Calculated properties

FeCo4 intermetallic (I4/m, #87) (compare: elements) was studied in LDA, where its calculated band gap in LDA equals 0.00 eV.
C54 TiGe2 (compare: mixture) was studied in LDA, where its calculated band gap in LDA equals 0.00 eV. In experiments on it, the band gap is 0 eV (metallic, no gap).
Within LDA, kotulskite (PdTe) (P63/mmc) (compare: mixture) is found to have a calculated band gap in LDA of 0.00 eV. When PdTe (P63/mmc) is measured, the band gap is 0 eV (a metal, no gap).
Within LDA, rhodium tin arsenide (Rh2SnAs) (P21/c, #14) (compare: mixture) is found to have a calculated band gap in LDA of 0.00 eV.
HfAu2 intermetallic (I4/mmm, #139) (compare: elements) was studied in LDA, where its calculated band gap in LDA equals 0.00 eV.
tantalum iron silicide (TaFeSi) (Pnma, #62) (compare: elements) was studied in LDA, where its calculated band gap in LDA equals 0.00 eV.
Zr5Al2C3 (R-3m) (compare: mixture) was studied in LDA, where its calculated band gap in LDA equals 0.00 eV.
Li3BaAg (P21/m) (compare: mixture) was studied in LDA, where its calculated band gap in LDA equals 0.00 eV.
Within LDA, ordered Hf0.5Ti0.5C (R-3m, #166) (compare: mixture) is found to have a calculated band gap in LDA of 0.00 eV.
Within LDA, half-Heusler ScAuSn (F-43m) (compare: mixture) is found to have a calculated band gap in LDA of 0.18 eV.
Within LDA, Sc5Sb2 (Cmcm) (compare: mixture) is found to have a calculated band gap in LDA of 0.00 eV.
Within LDA, zirconium titanium gallium carbide (Zr2Ti2GaC3) (P63/mmc, #194) (compare: mixture) is found to have a calculated band gap in LDA of 0.00 eV.